Simulation summary

- Zn3Be2Mg2S7 (Cm): DFT-HSE06 calculated smallest direct gap 4.155 eV
- Mn3Ir (I4/mmm): DFT-PBEsol spin polarization around the Fermi energy 7.48 %
- ZnNi8 (I4/mmm): MACE-MPA-0 (machine-learned potential) single-crystal elastic constant C44 123.3 GPa, Poisson's ratio ν_H in the Hill approximation 0.313, longitudinal acoustic velocity (polycrystalline average) 5.807 km/s, aggregate shear-wave velocity V_S 3.030 km/s, elastic Debye temperature θ_D 452.0 K
- copper(I) ferrite (C2/m): vdW-DF-cx N(E) within ~0.4 eV of E_F 0.667 states/eV per atom, maximum site-projected spin moment 3.459 μ_B; vs measured: ordered moment 4.17 μB (for Fe, 4 K, neutron powder diffraction)
- CuNi6Mn (P4/mmm): HSE12 N(E) within ~0.2 eV of E_F 0.395 states/eV per atom, spin polarization around the Fermi energy -54.69 %, maximum site-projected spin moment 4.066 μ_B
- YLiO2 (P4/nmm): HSE06+D3 calculated bandgap energy 2.9 eV
- CdNiF6 (R-3), +1% [0001] uniaxial strain: MN12-SX calculated bandgap energy 4.4 eV
- Ge3Sn4C5 (P3m1): DFT-PBEsol E_form 0.8 eV per atom
- V2TaC2 (R-3m), (11-20) plane strained biaxially by -0.8%: DFT-r2SCAN calculated bandgap energy 0.0 eV
- CuAl2PSe2 (I-4m2): DFT-r2SCAN calculated smallest direct gap 1.339 eV
- In8P3Sb5 (Cm), ordering with Cm symmetry, 46% of pairs unlike: vdW-DF-C09 (remark: doubtful: it includes the strain energy of another functional's geometry) total energy minus that of the Cm configuration in which 54% of pairs are unlike 14.42 meV per atom
- boron monoselenide (R-3m): r2SCAN+rVV10 cell volume per atom 16 Å³/atom
- IrRbCs2O6 (Fm-3m): DFT-PBEsol volumetric mass density 5.604 g cm⁻³, average distance from each atom to its closest neighbor 2.218 Å, lattice parameter a 9.118 Å, average distance from the Rb site to its 6 nearest neighbors 2.706 Å
- NbAuMg (P63/mmc): SCAN E_form -0.3 eV per atom
- Bi2Sb2STe5 (P2/m), +1.5% biaxial strain in the (001) plane: r2SCAN+D3(BJ) ΔE vs. the undeformed cell 3.272 meV per atom, mean biaxial stress (tension positive) 1.077 GPa
- Au2Ba (P6/mmm), with the lattice vectors of BaGe2: PBEsol+SOC (remark: doubtful) average v_F 4.992 10⁵ m/s